Benchmark for YCo3 (R-3m)

Lattice constant c. Calculations give 24.04 Å with DFT-r2SCAN and 23.99 Å with DFT-PBEsol. Measurements give 24.4 Å (diffraction), 24.36 Å (PuNi3 type, powder, Debye-Scherrer X-ray diffraction) and 24.27 Å (PuNi3 type).